DFT results

| compound | space group | system | measured | functional | remark | result |
|---|---|---|---|---|---|---|
| orthorhombic GaIn₂As₃ | Cmcm, No. 63 | 4 GPa | - | LDA | - | average DOS within approximately ±0.4 eV of the Fermi level 0.440 states/eV per atom |
| orthorhombic YNiC₂ | Amm2, No. 38 | (001) plane strained biaxially by -3%, remaining dimensions unchanged | - | PET-OMAD-S (machine-learned potential) | - | strain energy per atom 26.35 meV atom⁻¹; mean in-plane stress σ_∥ (positive = tensile) -12.39 GPa |
| LaFe2 | Fd-3m | no spin | - | LDA | - | average DOS within approximately ±0.2 eV of the Fermi level 2.604 states/eV per atom |
| rhombohedral La₂FeAlO₆ | R3̄, No. 148 | - | - | SevenNet-0 (machine-learned potential) | - | elastic constant C44 72.27 GPa; Poisson's ratio (Voigt–Reuss–Hill average) 0.291; v_L (polycrystal) 6.399 km s⁻¹; transverse acoustic velocity v_T in polycrystalline form 3.474 km s⁻¹; elastic Debye temperature θ_D 506.7 K |
| AsSbO4 | Pnna | - | - | PBE | - | E_form -1.19 eV atom⁻¹ |
| tetragonal RhCo₃Ni₄Al₈ | P4/mmm, No. 123 | - | - | LDA | - | lowest optical phonon frequency at Γ (imaginary shown as negative) 63.83 cm⁻¹ |
| orthorhombic TiTa₂NbSi₈ | Pmm2, No. 25 | - | - | r2SCAN | - | average DOS within approximately ±0.4 eV of the Fermi level 0.383 states/eV per atom |
| tetragonal Ba₂CaWO₆ | I4/m, No. 87 | biaxially strained by -4.5% in the (110) plane | - | vdW-DF | doubtful | conduction-band effective mass 0.90 m₀ |
| HfPtSeSTe₂ | - | atomically thin sheet, at the lattice parameters of HfZrSeSTe₂ | - | PBEsol | - | WF 4.71 eV |
| trigonal TiSn₂S₄Se₂ | P3m1, No. 156 | - | - | HSE03 | - | calculated bandgap energy 0.72 eV |
| MoW₃S₂Se₆ | - | atomically thin sheet | - | HSE06@PBE | doubtful | CBM depth below vacuum 3.48 eV |
| rock-salt VN | - | - | Debye temperature 420 K (B1, calorimetric, computed per mole of metal atoms only, low-temperature specific heat); VN (Fm-3m): Poisson's ratio 0.256 (film, VRH average of measured elastic constants) | GFN1-xTB (tight binding) | - | Poisson's ratio (Voigt–Reuss–Hill average) 0.370; v_L (polycrystal) 5.823 km s⁻¹; transverse acoustic velocity v_T in polycrystalline form 2.645 km s⁻¹; elastic Debye temperature θ_D 438.3 K |
| monoclinic B₆N₃AsP₂ | Cm, No. 8 | biaxially strained by +1% in the (001) plane | - | GFN1-xTB (tight binding) | - | V/N 9.2 Å³ per atom |
| In3GaSe3S | P3m1 | -1.6% biaxial strain in the (0001) plane | - | GW (G0W0 from PBEsol) | - | calculated direct band gap 1.357 eV |
| monoclinic ordered Si₀.₅Ge₂.₅N₄ | Pm, No. 6 | (001) plane strained biaxially by +1.5%, remaining dimensions unchanged | - | HSE06@PBE | - | calculated bandgap energy 3.67 eV |
| rhombohedral AgCrSSe | R3m, No. 160 | - | - | PBEsol | - | magnetic moment 0.75 μ_B/atom |
| monoclinic Ga₃PAs₂ | Cc, No. 9 | - | - | r2SCAN | - | V/N 21.9 Å³ per atom |
| WMo7N8 | P3m1 | - | - | MACE-MPA-0 (machine-learned potential) | - | bulk modulus B 370 GPa |
| rhombohedral Ba₃LaFeO₆ | R3̄c, No. 167 | - | - | PBE+U | - | V/N 17.2 Å³ per atom |
| tetragonal PbSn₄S₅ | I4/mmm, No. 139 | biaxially strained by -1.5% in the (001) plane | - | r2SCAN | - | strain energy per atom 5.879 meV atom⁻¹; mean in-plane stress σ_∥ (positive = tensile) -2.585 GPa |
| tetragonal SrSbP | P4/nmm, No. 129 | - | - | SevenNet-l3i5 (machine-learned potential) | - | V/N 29.2 Å³ per atom |
| Ti2MoNiSi4 | Pm | - | - | MACE-MPA-0 (machine-learned potential) | without LO-TO splitting | top zone-centre optical mode 413 cm⁻¹ |
| orthorhombic VCr₃C₄ | Pmmm, No. 47 | - | - | PET-OMat-S (machine-learned potential) | - | V/N 8.6 Å³ per atom |
| rhombohedral MnBi₂Te₄ | R3̄m, No. 166 | (0001) plane strained biaxially by +3%, remaining dimensions unchanged | unstrained MnBi2Te4 (R-3m): ordered moment 4.04 μB (for Mn, 10 K, neutron powder diffraction) | rev-vdW-DF2 | - | maximum site-projected spin moment 4.210 μB; strain energy per atom 14.51 meV atom⁻¹; mean in-plane stress σ_∥ (positive = tensile) 2.350 GPa |
| pre-perovskite PbTiO3 | I4/m | +3.6% biaxial strain in the (001) plane | unstrained PbTiO3 (I4/m): volume 14.65 Å³/atom (293 K, diffraction) | r2SCAN | - | V/N 15.5 Å³ per atom |
| rhombohedral SrAl₂HfO₆ | R32, No. 155 | - | - | MACE-MPA-0+D3(BJ) (machine-learned potential) | - | V/N 10.3 Å³ per atom |
| orthorhombic ScTaO₄ | Cmc2₁, No. 36 | - | - | SevenNet-l3i5 (machine-learned potential) | without LO-TO splitting | top zone-centre optical mode 957 cm⁻¹ |
| tetragonal Sr₂HfZrO₆ | P4/mmm, No. 123 | - | - | PW91 | - | E_form -3.45 eV atom⁻¹ |
| BiAlO3 | P4mm | - | - | HSE06@PBE | - | calculated direct band gap 3.494 eV |
| MoSSe | P-6m2 | +0.5% uniaxial strain along [0001] | - | LDA | - | strain energy per atom 0.044 meV atom⁻¹; σ (uniaxial, tension positive) 0.250 GPa |
| hexagonal Ca₂AsH | P6̄m2, No. 187 | 6 GPa | - | optB88-vdW | - | calculated direct band gap 1.774 eV |
| rock-salt InP | - | - | InP (F-43m): volume 25.27 Å³/atom (diffraction) | r2SCAN+SOC | - | V/N 20.7 Å³ per atom |